Computed values

[PBEsol+D3] SnZnTe2, two-dimensional crystal (remark: doubtful): ionization energy = 5.74 eV
[DFT (PBEsol)] Mn2FeCoPt2Ni2 [P4mm], 2 + 2 superlattice: net magnetic moment = 1.69 μB/atom
[DFT (r2SCAN)] ZnGeAsP [I212121], 1 + 1 superlattice: density = 4.784 g/cm³, mean distance to the nearest neighbour = 2.375 Å, lattice constant a = 5.535 Å, lattice constant b = 5.574 Å, lattice constant c = 10.97 Å, mean distance from P to its 4 nearest neighbours = 2.362 Å
[DFT (PBE)] SnPbZrRuO6 [R3m], 1 + 1 superlattice: density of states within about 0.4 eV of the Fermi level = 0.328 states/eV per atom, largest spin moment on one atom = 1.365 μB
[HSE06@PBE] InGaN2 [Cm]: calculated band gap = 1.50 eV; vs experiment: In0.5Ga0.5N (alloy, wurtzite, P63mc): band gap = 1.75 eV (film, 295 K, optical absorption)
[DFT-LDA] In2Ga2P2BiSb [P3m1], 2 + 2 superlattice: volume = 26.9 Å³/atom
[DFT (r2SCAN)] Th2N2BrCl [P21/m], 2 + 2 superlattice: bulk modulus = 66 GPa
[PET-OMat-S (machine-learned potential)] IrCoSi2 [Pmc21]: formation energy = -0.60 eV/atom
[DFT (PBEsol)] calcite-type GaBO3 [R-3c]: lattice constant a = 4.590 Å, lattice constant c = 14.17 Å, density = 4.952 g/cm³, mean distance to the nearest neighbour = 1.505 Å, mean distance from Ga to its 6 nearest neighbours = 1.996 Å; vs experiment: a = 4.571, c = 14.192 Å (single crystal, 293 K, single-crystal X-ray diffraction)
[DFT-LDA] WTe2, two-dimensional crystal, two layers, turned 180°, Te over Te: electron affinity = 3.84 eV
[DFT (r2SCAN)] MoSTe, two-dimensional crystal, two layers, turned 180°, S over Te (remark: doubtful): electron affinity = 3.30 eV
[DFT-LDA] Zn2SeS [P3m1], 4 + 4 superlattice: mean electron effective mass = 0.12 m_e
[PET-OMAD-S (machine-learned potential)] GaAs [R-3m]: volume = 23.0 Å³/atom; vs experiment: GaAs (F-43m): volume = 22.59 Å³/atom (diffraction)
[GLLB-SC] PtAs2 [C2/c] (remark: doubtful: the k-points may have missed a band edge, or a crossing of bands): mean electron effective mass = 0.27 m_e
[DFT (PBE)] BaSrCa2N2Cl2 [R3m], 2 + 2 superlattice: calculated band gap = 1.19 eV
[PET-OMAD-S (machine-learned potential)] TaNbW2C2N2 [Pmm2], 1 + 1 superlattice: volume = 10.5 Å³/atom